Calculations on Ca2SnSeI4 (space group Cmcm) with r2SCAN meta-GGA yield a volume of 41.4 Å³ per atom.
Calculations on LaCuTe2 (space group R-3m) with r2SCAN+rVV10 yield a volume of 40.2 Å³ per atom.
Calculations on Cs5Ba4Nb4O16 (space group P-1) with r2SCAN+rVV10 yield a volume of 23.9 Å³ per atom.
Calculations on La3Sc2Si3O9N3 (space group R-3c) with HSE06 hybrid DFT yield a volume of 12.6 Å³ per atom.
Calculations on Y10Pt5Bi (space group P4/nbm) with r2SCAN meta-GGA yield a volume of 25.2 Å³ per atom.
With r2SCAN meta-GGA, we obtain for β-AgGaO2 a volume of 13.6 Å³ per atom. Experimentally, AgGaO2 (Pna21) has a volume of 13.59 Å³/atom (293 K, diffraction).
Calculations on TlNbO3 (space group P4mm) with r2SCAN meta-GGA yield a volume of 16.1 Å³ per atom.
With r2SCAN meta-GGA, we obtain for Sc2AuB3 (space group P-3m1) a volume of 12.4 Å³ per atom.
Calculations on ZnTiN2 (space group Cm) with r2SCAN+rVV10 yield a volume of 11.9 Å³ per atom.
Calculations on Na3AlTe3 (space group C2/m) with r2SCAN+rVV10 yield a volume of 33.4 Å³ per atom. In the lab, Na3AlTe3 (P21/c) shows a volume of 31.50 Å³/atom (diffraction).
With r2SCAN meta-GGA, we obtain for InTi2OTe2 (space group P4/mmm) a volume of 23.2 Å³ per atom.
With r2SCAN meta-GGA, we obtain for ZnRhF7 (space group Imma) a volume of 14.5 Å³ per atom.
With r2SCAN meta-GGA, we obtain for TaAsO4 (space group Pna2_1) a volume of 13.3 Å³ per atom.
With r2SCAN meta-GGA, we obtain for Ca3AgCdAs2Te2 (space group R3m) a volume of 27.2 Å³ per atom.
With r2SCAN meta-GGA, we obtain for K2CaHgF6 (space group R3) a volume of 18.2 Å³ per atom.
With r2SCAN meta-GGA, we obtain for Hf5Te3 (space group P6_3/mcm) a volume of 21.7 Å³ per atom.
Calculations on antiperovskite Mg3AsN with r2SCANh yield a volume of 14.8 Å³ per atom.
With r2SCAN meta-GGA, we obtain for Li2Ca2SiTe (space group Pmc2_1) a volume of 23.2 Å³ per atom.
With r2SCAN meta-GGA, we obtain for Mg2V4B9 (space group Cmcm) a volume of 8.8 Å³ per atom.
With r2SCAN meta-GGA, we obtain for Ir3Sb3Te8 (space group Cmcm) a volume of 30.8 Å³ per atom.
Calculations on Ta2Te3 (space group P6_3/mmc) with r2SCAN+rVV10 yield a volume of 24.7 Å³ per atom. Measurements on Ta2Te3 (C2/m) find a volume of 25.83 Å³/atom (diffraction).
Calculations on MgBe2Te3 (space group Cmc21) with HSE06 hybrid DFT yield a volume of 25.6 Å³ per atom.
Calculations on Ga15RhSn8O40 (space group P1) with r2SCANh yield a volume of 11.9 Å³ per atom.
With r2SCAN meta-GGA, we obtain for Sc6CO6 (space group R-3m) a volume of 11.4 Å³ per atom.